Computed values

| Compound | Symmetry | Case | Theory | Result | lab value |
|---|---|---|---|---|---|
| TaWSi4 | Cmmm | - | DFT-PBEsol | a 4.576 Å; b 7.978 Å; cell length c 4.573 Å; density 9.490 g/cc; average distance from each atom to its closest neighbor 2.645 Å | - |
| Mo2NbCN2 | Pm | -2.4% (001) biaxial strain | DFT-PBEsol | a 4.937 Å; b 2.785 Å; cell length c 5.260 Å; density 8.429 g/cc; average distance from each atom to its closest neighbor 2.023 Å; min. N–1NN distance 1.982 Å | - |
| B11 TiAg | - | uniaxial strain ∥ [001]: +2.25% | DFT-PBEsol | a 2.852 Å; cell length c 8.220 Å; density 7.735 g/cc; average distance from each atom to its closest neighbor 2.813 Å; min. Ti–1NN distance 2.774 Å; distance from Ti to its farthest first-shell neighbor 2.919 Å | unstrained TiAg (tP4, P4/nmm): a = 4.11 Å |
| SnGeO4 | P-3m1 | -1% (0001) biaxial strain | rVV10 | a 3.082 Å; cell length c 9.065 Å; density 5.685 g/cc; average distance from each atom to its closest neighbor 2.050 Å; min. Sn–1NN distance 2.091 Å; distance from Sn to its farthest first-shell neighbor 2.091 Å | - |
| InGa2AlSe6 | R3 | +0.8% (0001) biaxial strain | DFT-PBEsol | a 6.613 Å; cell length c 17.60 Å; density 5.642 g/cc; average distance from each atom to its closest neighbor 2.551 Å; min. Se–1NN distance 2.530 Å; distance from Se to its farthest first-shell neighbor 2.850 Å | - |
| Mo3ReS7Te | P3m1 | - | rVV10 | a 3.231 Å; cell length c 25.52 Å; density 5.946 g/cc; average distance from each atom to its closest neighbor 2.464 Å | - |
| WAl | Cmmm | - | DFT-PBEsol | a 3.237 Å; b 4.349 Å; cell length c 4.284 Å; density 11.61 g/cc; average distance from each atom to its closest neighbor 2.685 Å | - |
| LiSbTe2 | P-3m1 | uniaxial strain ∥ [0001]: -2% | DFT-PBEsol | a 4.285 Å; cell length c 6.830 Å; density 5.869 g/cc; average distance from each atom to its closest neighbor 2.977 Å; min. Sb–1NN distance 3.068 Å; distance from Sb to its farthest first-shell neighbor 3.068 Å | - |
| Zr2CN | P-3m1 | - | DFT-PBE | a 3.238 Å; cell length c 5.566 Å; density 6.849 g/cc; average distance from each atom to its closest neighbor 2.325 Å | - |
| cassiterite (SnO2) | - | uniaxial strain ∥ [001]: +2% | DFT-PBEsol | a 4.739 Å; cell length c 3.281 Å; density 6.794 g/cc; average distance from each atom to its closest neighbor 2.057 Å; min. Sn–1NN distance 2.057 Å; distance from Sn to its farthest first-shell neighbor 2.089 Å | unstrained SnO2 (P42/mnm): a = 4.74, c = 3.187 Å (powder, room-temperature XRD), density = 6.99 g/cm³ |
| Na3WN3 | Cc | +1% biaxial strain in the (010) plane | DFT-PBE | a 13.98 Å; b 11.01 Å; cell length c 6.496 Å; density 4.401 g/cc; average distance from each atom to its closest neighbor 2.110 Å; min. Na–1NN distance 2.366 Å | Na3WN3 (Cc): a = 13.81, b = 10.983, c = 6.395 Å (diffraction, on the paper's own axes) |
| Hf3VFe2Si6 | Immm | - | DFT-PBE | a 5.151 Å; b 7.879 Å; cell length c 17.15 Å | - |